Calculations on rhabdophane-type lanthanum orthophosphate with r²SCAN yield a volume of 16.3 Å³/atom. When LaPO4 (P21/c) is measured, the volume is 12.66 Å³/atom (diffraction).